Simulation summary

the barium beryllium nitride BaBe2N2 [Pmc21] was studied in r²SCAN+rVV10, where its atomic volume equals 13.9 Å^3/atom. Within r²SCAN+rVV10, K4Li2Hg2S5 [Imm2] is found to have an atomic volume of 26.8 Å^3/atom. the calcium iridium germanide Ca3Ir4Ge4 [I-43m] was studied in r²SCAN, where its atomic volume equals 19.8 Å^3/atom. intermetallic CaAuSn [F-43m] was studied in r²SCAN, where its atomic volume equals 26.0 Å^3/atom. Experiment gives CaAuSn (Pnma) a volume of 23.54 Å³/atom (diffraction). Within r²SCAN+U, the sodium iron oxide NaFe2O3 [P2] is found to have an atomic volume of 10.6 Å^3/atom. Experiment gives NaFe2O3 (P-3m1) a volume of 10.42 Å³/atom (diffraction). the uranium nickel silicide UNiSi3 [Cmmm] was studied in r²SCAN, where its atomic volume equals 16.4 Å^3/atom. intermetallic CePd6Bi [I4mm] was studied in r²SCAN, where its atomic volume equals 17.6 Å^3/atom. GdThSbO2 [Cmce] was studied in r²SCAN, where its atomic volume equals 20.1 Å^3/atom. the hafnium niobium telluride Hf2NbTe2 [I4/mmm] was studied in r²SCAN+rVV10, where its atomic volume equals 24.0 Å^3/atom. La2Mg2S5 [Cmc21] was studied in GGA-PBE, where its atomic volume equals 22.0 Å^3/atom. Within GGA-PBE, lithium nickel vanadate [Imma] is found to have an atomic volume of 10.0 Å^3/atom. Na3Ni2CoO6 [C2/m] was studied in r²SCAN, where its atomic volume equals 9.6 Å^3/atom.